Computed values

1. Ba2MgSeO6 (space group Fm-3m, cubic): OFR2 formation energy -2.1 eV per atom
2. TiO2-II (space group Pbcn): r2SCAN theoretical smallest direct gap 3.045 eV [measured: TiO2 (anatase, I41/amd): smallest direct gap = 3.98 eV (experiment quoted from earlier work)]
3. WTi2IrO8 (space group Cmm2), -1.5% uniaxial strain along [001]: r2SCAN lattice constant a 6.660 Å, lattice constant b 6.692 Å, lattice constant c 5.800 Å, density 7.706 g/cm³, mean distance to the nearest neighbour 1.941 Å, shortest distance from Ti to its first shell of neighbours 1.884 Å
4. epsilon1-tricopper germanide, +2% biaxial strain in the (001) plane: LDA density of states within about 0.2 eV of the Fermi level 0.254 states/eV per atom
5. TiBr2I2 (space group Cmmm, orthorhombic): HSE06+D3 (remark: doubtful) mean electron effective mass 0.67 electron masses
6. Ta3TiCr2Pt2 (space group I4mm): PBEsol volume 15 Å³ per atom
7. BeCu2PbSe4 (space group I-42m, tetragonal): PBEsol volume 22 Å³ per atom
8. InNi4 (space group Immm, orthorhombic): r2SCAN volume 12 Å³ per atom
9. Pb2VMo2Se10 (space group P-3m1, trigonal): r2SCAN+rVV10 (remark: doubtful: it includes the strain energy of another functional's geometry) formation energy -0.3 eV per atom
10. Hf3TiSe8 (space group R-3m), at 4.5 GPa: vdW-DF2 theoretical band gap 0.0 eV
11. GeTiO3 (space group P4mm, tetragonal), at 12 GPa: OFR2 (remark: doubtful) mean electron effective mass 0.96 electron masses
12. Ni2Ge (space group P63/mmc), +1.6% uniaxial strain along [11-20]: r2SCAN volume 12 Å³ per atom
13. Au2InSb (space group P-1, triclinic): PBEsol theoretical band gap 0.0 eV
14. TaNbCo4Mo2 (space group P-4m2), +1% biaxial strain in the (001) plane: r2SCAN lattice constant a 4.269 Å, lattice constant c 5.891 Å, density 10.85 g/cm³, mean distance to the nearest neighbour 2.585 Å, shortest distance from Ta to its first shell of neighbours 2.587 Å, longest distance from Ta to its first shell of neighbours 2.603 Å
15. tetrataenite (NiFe), +1.5% uniaxial strain along [100]: EAM (force field) (remark: not the ground state) energy relative to the unstrained cell 1.498 meV/atom, uniaxial stress, positive in tension 2.908 GPa
16. MgZnO2 (space group P3m1): MACE-MPA-0+D3(BJ) (machine-learned potential) formation energy -2.2 eV per atom
17. Fe2TeSeS2 (space group Pm): r2SCAN lattice constant a 4.831 Å, lattice constant b 3.564 Å, lattice constant c 5.737 Å, density 6.450 g/cm³, mean distance to the nearest neighbour 2.312 Å, β of the conventional cell 94.78 °
18. Co2PtPd (space group P4/mmm, tetragonal), +0.5% uniaxial strain along [001]: HSE06 density of states within about 0.2 eV of the Fermi level 0.455 states/eV per atom, spin polarisation near the Fermi level -53.68 %, largest spin moment on one atom 2.374 μB
19. Pb3CdSe4 (space group P4/mmm, tetragonal), +1% biaxial strain in the (100) plane: r2SCAN-L energy relative to the unstrained cell 1.689 meV/atom, mean in-plane stress, positive in tension 0.891 GPa
20. BaTa2Se2S4 (space group Cm, monoclinic), at 0.5 GPa: HSE06 volume 28 Å³ per atom
21. Lu2CS (space group R-3m, rhombohedral): PET-MAD-S 1.6 (machine-learned potential) shear modulus (Hill average) 94.94 GPa, Young's modulus (Hill average) 222.9 GPa, elastic constant C11 242.4 GPa, elastic constant C12 49.21 GPa, elastic constant C13 55.69 GPa, elastic constant C33 220.4 GPa
22. Cs2PdNiH6 (space group P-3m1, trigonal): MACE-MPA-0 (machine-learned potential) lowest optical phonon at the zone centre (negative if imaginary) 35.81 cm⁻¹
23. Fe2Co2Al3Si (space group P4/mmm, tetragonal), P4/mmm order with 17% unlike pairs: PET-OMat-S (machine-learned potential) volume 11 Å³ per atom
24. argentous oxide (space group R-3m, rhombohedral): SCAN density of states within about 0.2 eV of the Fermi level 0.673 states/eV per atom
25. Sc2ZrTaN4 (space group P2/m, monoclinic): r2SCAN density of states within about 0.2 eV of the Fermi level 0.274 states/eV per atom
26. BaZnGa2Ge (space group F222, orthorhombic), F222 order: optB88-vdW (remark: doubtful: it includes the strain energy of another functional's geometry) energy relative to the I-4m2 order -9.105 meV/atom
27. Zn2InSb2 (space group I4/mmm, tetragonal): HSE12s theoretical band gap 0.0 eV
28. Ti4Ru2NiAl9 (space group P4mm, tetragonal): PET-OMat-S (machine-learned potential) shear modulus (Hill average) 58.51 GPa, Young's modulus (Hill average) 152.2 GPa, elastic constant C11 181.0 GPa, elastic constant C12 94.77 GPa, elastic constant C13 103.8 GPa, elastic constant C33 178.4 GPa
29. Sn7Se5Te2 (space group R-3m, rhombohedral): HSE06 theoretical band gap 0.0 eV
30. Ni3AgCuGa3 (space group Pmm2, orthorhombic), at 12 GPa: TASK density of states within about 0.2 eV of the Fermi level 0.411 states/eV per atom
31. Cs4RbCuSb2 (space group R-3m, rhombohedral), +2% uniaxial strain along [1-100]: PBEsol mean electron effective mass 0.20 electron masses
32. V3B4 (space group Immm), at 4 GPa: r2SCAN density of states within about 0.2 eV of the Fermi level 0.378 states/eV per atom